DFT results

compound; symmetry; case; method; remark; result; experimental value
NbSSe; -; isolated sheet; DFT (LDA); -; "average nearest-neighbor distance ⟨dNN⟩ 2.481 Å; geometric thickness (center to center of the outermost atoms) 3.199 Å; a 3.335 Å; mean distance between the niobium site and the 6 closest atoms 2.505 Å"; -
monoclinic YSc2AlN4; Cm, monoclinic; (001)-plane biaxial strain: +2%, cell clamped out of plane; DFT-PBEsol; -; "ΔE vs. the undeformed cell 12.93 meV per atom; average in-plane stress (tensile positive) 8.863 GPa"; -
trigonal ordered CdSe0.75Te0.25; P3m1, trigonal; -; SevenNet-l3i5 (machine-learned potential); -; volume per atom 31.5 A^3/atom; -
RhCu3Al8; C2; -; DFT-PBE; -; calculated energy band gap 0.00 eV; -
orthorhombic CoFe; Cmm2, orthorhombic; under biaxial strain of +4.5% in the (010) plane; MEAM (force field); -; "ΔE vs. the undeformed cell 49.44 meV per atom; average in-plane stress (tensile positive) 13.87 GPa"; -
trigonal Ru5Rh; P-3m1, trigonal; (0001)-plane biaxial strain: +2.4%, cell clamped out of plane; DFT-PBE; -; "average nearest-neighbor distance ⟨dNN⟩ 2.669 Å; shortest Rh–neighbor distance in the first coordination shell 2.721 Å; largest Rh–ligand distance in the first coordination shell 2.788 Å"; -
HfTi3O8; Pmmm; -; DFT-PBEsol; doubtful; CBM effective mass 0.91 m0; -
Bi2S3; R-3m; -; CHGNet 0.3.0+D3(BJ) (machine-learned potential); -; volume per atom 25.2 A^3/atom; Bi2S3 (Pnma): volume 25.36 Å³/atom (diffraction)
monoclinic B2NP; Cm, monoclinic; (001)-plane biaxial strain: +1.5%, cell clamped out of plane; HSE06@PBE; -; calculated energy band gap 1.87 eV; -
BiSbTe3; -; isolated sheet, in-plane εxx = εyy = +3%; DFT-PBEsol; -; lowest ω_opt(Γ) (< 0 if imaginary) 42.11 cm-1; -
orthorhombic BaTiO3; Amm2, orthorhombic; -; DFT-r2SCAN; doubtful: it includes the strain energy of another functional's geometry; structural energy difference relative to the P4mm form -0.39 meV per atom; -
monoclinic ordered Ta0.75Nb0.25NO; Cm, monoclinic; under biaxial strain of -3% in the (100) plane; GLLB-SC; doubtful; hole eff. mass (directional harmonic avg.) 1.368 m0; -
cubic LiBaLaTeO6; F-43m, cubic; P = 16 GPa; mBJ; doubtful; hole eff. mass (directional harmonic avg.) 1.488 m0; -
LaYSb2; P4/mmm; -; DFT-r2SCAN; -; electronic density of states near the Fermi level (within about 0.2 eV) 0.087 states/eV per atom; -
trigonal RhCo2; P-3m1, trigonal; -; DFT-PBE; -; "electronic density of states near the Fermi level (within about 0.2 eV) 1.040 states/eV per atom; near-EF spin polarization -7.69 %; highest spin moment of any atom 1.673 μ_B"; -
Hf3SnO8; P-43m; -; DFT-PBEsol; doubtful: two programs disagree under PBEsol; ε(0) 33.6; Hf3SnO8 (alloy, Pbcn): static permittivity 13 (dielectric measurement)
rhombohedral NiO; R-3m, rhombohedral; under biaxial strain of +3% in the (0001) plane; PBE+rVV10L+U; -; net spin moment 0.00 μB per atom; -
trigonal PbSi3C4; P3m1, trigonal; -0.75% [11-20] uniaxial strain; GFN1-xTB (tight binding); -; lowest ω_opt(Γ) (< 0 if imaginary) 91.67 cm-1; -
orthorhombic Ag2PbGeTe4; Ama2, orthorhombic; under biaxial strain of -0.8% in the (001) plane; TPSS; -; volume per atom 31.0 A^3/atom; -
orthorhombic SiCO4; C222_1, orthorhombic; -; DFT-PBE; -; largest C–ligand distance in the first coordination shell 1.396 Å; -
tetragonal ordered Sr0.5Ca0.5RuO3; I-42m, tetragonal; -; DFT (LDA); -; "electronic density of states near the Fermi level (within about 0.2 eV) 0.745 states/eV per atom; near-EF spin polarization -12.99 %; highest spin moment of any atom 0.806 μ_B"; -
Hg2SSe; P3m1; -2.25% biaxial strain in the (0001) plane, other dimensions held; PBE0; -; calculated energy band gap 0.69 eV; -
rhombohedral ordered ScIn0.5Ga0.5O3; R3, rhombohedral; -; DFT-PBEsol; -; "VRH shear modulus G 76.44 GPa; Hill-averaged Young's modulus 201.5 GPa; C11 315.4 GPa; C12 156.7 GPa; C13 121.0 GPa"; -
SrGaSiH; P3m1; -; HSE06@PBE; -; calculated energy band gap 0.99 eV; -